{"compound": "CuGeO3", "space_group": "Pmmn", "method": "r²SCAN+U+rVV10", "modulus of rigidity (G) [GPa]": 33, "E-modulus [GPa]": 86}
{"compound": "Ti2InSn", "space_group": "I4/mmm, #139", "method": "DFT-r2SCAN", "formation energy from the elements [eV per atom]": -0.26}
{"compound": "Co12PdCu2", "space_group": "C2/m, #12", "method": "DFT-r2SCAN", "cell volume per atom [A^3/atom]": 11.2}
{"compound": "Ru14B9", "space_group": "P-6, #174", "method": "DFT-r2SCAN", "cell volume per atom [A^3/atom]": 10.9}
{"compound": "CuGaGeTe4", "space_group": "I-4, #82", "system": "(100) surface, slab: large", "method": "the study of adsorption in HSE06+D4 (starting from r²SCAN+rVV10's structures)", "CO adsorption energy (HSE06+D4) [eV]": -0.84}
{"compound": "Bi4Nb10TcTeO36", "space_group": "P-1, #2", "method": "DFT-r2SCAN", "cell volume per atom [A^3/atom]": 12.8}
{"compound": "Zn2Te3O8", "space_group": "C2/c, #15", "method": "HSEsol", "cell volume per atom [A^3/atom]": 14.4, "measured": "volume 14.82 Å³/atom (diffraction)"}
{"compound": "2H-AgAlO2", "method": "DFT-PBEsol", "net spin moment [μB/atom]": 0.00}
{"compound": "cubic antiperovskite Ba3SbN", "space_group": "Pm-3m, #221", "method": "DFT-r2SCAN", "formation energy from the elements [eV per atom]": -1.03}
{"compound": "L12 TiAl3", "space_group": "Pm-3m, #221", "method": "r²SCAN, harmonic", "frequency of the lowest-lying optic mode at the Brillouin-zone centre (r²SCAN, imaginary taken as negative) [cm⁻¹]": 272, "highest optical phonon frequency at the Gamma point calculated with r2SCAN without LO/TO splitting [cm⁻¹]": 360, "lowest wavenumber of the cell-doubling phonons calculated with r2SCAN (negative if imaginary) [cm⁻¹]": 184, "frequency of the most unstable phonon mode from r2SCAN (negative, or 0 if all modes are stable) [cm⁻¹]": 0, "r²SCAN maximum phonon frequency ω_max [cm⁻¹]": 367, "mode-averaged phonon frequency ω_avg from the r2SCAN meta-GGA [cm⁻¹]": 260}
{"compound": "Hf19C12Te5", "space_group": "P2/m, #10", "method": "DFT-r2SCAN", "D_calc [g/cm^3]": 12.09, "decomposition energy (negative if stable) [meV per atom]": 74, "energy of cohesion [eV per atom]": 7.12, "density of states at the Fermi level [per eV per atom]": 0.29}
{"compound": "AlSbO4", "space_group": "P-42_1m, #113", "method": "r²SCAN+rVV10", "net spin moment [μB/atom]": 0.00}